Simulation summary

When TiMnCo4Zn2 (P4/mmm) is calculated with DFT-PBEsol, the G is 89 GPa and the Young's modulus E is 234 GPa.

When Li4Al2Ti5Nb4O25 (Cmc2_1) is calculated with r2SCAN, of the electrons alone, at long wavelengths, the refractive index anisotropy (Δn) is 0.124 and the index of refraction (n) is 2.120.

We ran DFT (r2SCAN) on the (001) surface of MgB2C2 (Cmce) and found that its surface energy per unit area is 1.65 J/m2.

When Cs3WPTe3 (Pnma) is calculated with r2SCAN+rVV10, the cell volume per atom is 42.6 Å³ per atom.

When CaGaC3 (R-3m) is calculated with r2SCAN, harmonic, the lowest Γ-point optical phonon frequency (r2SCAN, negative if imaginary) is 70 1/cm, the ω_max(Γ) (r2SCAN, no LO-TO splitting) is 1469 1/cm, the minimum r2SCAN phonon frequency at cell-doubling zone-boundary points (negative if imaginary) is 41 1/cm, the max. imag. phonon freq. (r2SCAN, listed as negative, 0 if none) is 0 1/cm, the r²SCAN maximum phonon frequency ω_max is 1485 1/cm and the avg. phonon freq. (DFT, r2SCAN) is 586 1/cm.

When Sn17Ge6 (I-43m) (temperature: 300) is calculated with DFT (r2SCAN), the lattice thermal conductivity along the c axis at 300 K (BTE, r2SCAN) is 7.48 W m⁻¹ K⁻¹.

We ran DFT (r2SCAN) on NaCaAt3 (R3c) and found that its cell volume per atom is 42.9 Å³ per atom.

When Na4Li2Fe3(PO4)4 (P-1) is calculated with r2SCAN+U (remark: the magnetic order is undecided), the magnetic moment is 0.14 Bohr magnetons per atom.

We ran hybrid DFT (HSE06) on ZnBe2Te3 (I-4m2) and found that its calculated direct gap E_g^dir is 2.73 eV.

We ran Boltzmann equation in r2SCAN, with Zn's mass set to 200.6 on ZnHf2Zr3Ta2O16 (P1) (temperature: 300, mass of: Zn, mass: 200.6) and found that its wave-like tunneling fraction of the lattice thermal conductivity at 300 K from the Boltzmann transport equation in r2SCAN with the mass of one element altered is 23.97 %, its 4-phonon to total scattering rate ratio τ_4ph⁻¹/τ_tot⁻¹ for heat-carrying modes with one element's mass rescaled (phonon BTE, r2SCAN, 300 K) is 7.0 %, its phonon MFP at 50% κ_L accumulation at 300 K from the r2SCAN BTE with the atomic mass of one element modified is 10.1 nm, its a-axis lattice thermal conductivity κ_lat at 300 K with mass substitution on one element (r2SCAN, phonon BTE) is 2.34 W m⁻¹ K⁻¹, its r2SCAN lattice thermal conductivity κ_lat in the b direction at 300 K from the Boltzmann transport equation with one element's mass altered is 2.95 W m⁻¹ K⁻¹ and its c-axis lattice thermal conductivity at 300 K from the Boltzmann transport equation in r2SCAN with the atomic mass of one element altered is 3.20 W m⁻¹ K⁻¹.

We ran DFT (r2SCAN) on Zr2OsPtSb2 (P-4m2) and found that its magnetic moment is 0.00 Bohr magnetons per atom.

In experiments on SrGaSn (P63/mmc), the volume is 27.91 Å³/atom (diffraction). We ran DFT (LDA) on SrGaSn (P63mc) and found that its cell volume per atom is 26.8 Å³ per atom.

We ran phonons at Γ and the response to a field (r2SCAN) on YScTe3Se (P-1) (temperature: 600, bands: hse06, carriers: electrons, doping: 19) and found that its zero-frequency dielectric constant ε(0) given to AMSET is 21.7 and its effective polar phonon frequency in energy units is 22 meV.

We ran DFT (r2SCAN) on the (100) surface of TlBa2NbO6 (I4/m) and found that its surface energy per unit area is 0.99 J/m2.

We ran DFT (r2SCAN) on La5InS4 (I4/m) and found that its electrical resistivity at 300 K is 42.4 μΩ cm.

When Sc2WO6 (P2/c) (gap: HSE06, wavelength: 589, thickness: 500) is calculated with DFT (r2SCAN), the calculated Kane energy E_P of the lowest direct interband transition is 0.69 eV.

We ran DFT (r2SCAN) on Mg4RhCu (I422) and found that its K_0 is 68 GPa.

We ran r2SCAN+rVV10 on the (110) surface of ZnIn2SnAs4 (I-4) (remark: may be polar) and found that its surface energy per unit area is 0.78 J/m2.

We ran DFT (r2SCAN) on the (01-18) surface of FeRu3Si4 (R-3m) (spin-unpolarized) and found that its surface energy per unit area is 1.65 J/m2.

Experiment gives NbON (P21/c) a band gap of 2.1 eV (film). We ran hybrid DFT (HSE06) on NbON (Pca2_1) and found that its calculated direct gap E_g^dir is 2.32 eV and its calculated band gap with SOC is 2.32 eV.

We ran DFT (r2SCAN) on GaAl3N4 (Pm) and found that its E_form is -1.38 eV per atom.

When Cs3VTe3S (Pnma) is calculated with r2SCAN+rVV10, the density ρ is 4.37 g cm⁻³, the decomposition energy (negative if stable) is 62 meV per atom and the cohesive energy is 3.33 eV per atom.

When Mg3VO4 (R-3m) (temperature: 300) is calculated with r2SCAN+U (remark: without scattering by spins), the phonon thermal conductivity κ_ph in the direction where it is highest, from the Boltzmann equation with r2SCAN+U at 300 K is 32.39 W m⁻¹ K⁻¹, the average lattice thermal conductivity of the isotopically pure crystal at 300 K (BTE, r2SCAN+U) is 30.92 W m⁻¹ K⁻¹, the lattice thermal conductivity along the a axis at 300 K from the Boltzmann transport equation with r2SCAN+U is 32.39 W m⁻¹ K⁻¹, the lattice contribution to the thermal conductivity along b at 300 K (Peierls–Boltzmann equation, r2SCAN with a Hubbard U correction) is 32.39 W m⁻¹ K⁻¹ and the c-axis lattice thermal conductivity at 300 K from the Boltzmann transport equation with r2SCAN+U is 20.78 W m⁻¹ K⁻¹.

We ran DFT (r2SCAN) on the (001) surface of CoOs2P6 (P-1) (spin-unpolarized) and found that its surface energy per unit area is 1.56 J/m2.

We ran a switching path (energies and Berry phases in r2SCAN+rVV10) on NbSI3 (C2) and found that its intrinsic coercive electric field E_c is 8.4 MV/cm.

We ran DFT (r2SCAN) on HgIn4Te3 (P2/c) and found that its r2SCAN superconducting gap anisotropy on the Fermi surface is 27 %, its r2SCAN superconducting coherence length in the clean limit is 184 nm, its λ_L (clean limit, r2SCAN) is 98 nm, its electron–phonon coupling constant times mean square phonon energy is 48 meV² and its ω_log (r2SCAN) is 6.5 meV.

We ran DFT (r2SCAN) on CaThP2 (R-3m) and found that its E_form is -1.63 eV per atom.

When SnGeF6 (R-3) is calculated with r2SCAN+rVV10, the E_form is -2.60 eV per atom.

We ran hybrid DFT (HSE06) on ThCoSb (F-43m) and found that its calculated direct gap E_g^dir is 1.79 eV.

In experiments on GeTe (R3m), the thermal conductivity is 8 W/(m K) (300 K). We ran r2SCAN+rVV10 on alpha-GeTe (temperature: 300) and found that its lattice thermal conductivity along the c axis at 300 K (BTE, r2SCAN) is 2.73 W m⁻¹ K⁻¹.

When Cu4Si2SeS5 (P1) is calculated with r2SCAN with the gap of HSE06, with independent particles, the thin-film extinction coefficient (k) at λ = 248 nm is 1.56 and the Re(ñ) of the film at 248 nm is 2.79.

We ran DFT (r2SCAN) on Mg2InN (P6_3/mmc) and found that its net transport spin polarization along the majority-spin direction is 0.00 %, its smallest principal plasma frequency is 2.03 eV, its largest principal value of the plasma frequency tensor is 5.80 eV, its resistivity × mean free path (ρλ) is 18.7 10⁻¹⁶ Ω m², its resistivity–mean free path product along the most favorable axis is 14.1 10⁻¹⁶ Ω m² and its ρλ along the worst axis is 54.9 10⁻¹⁶ Ω m².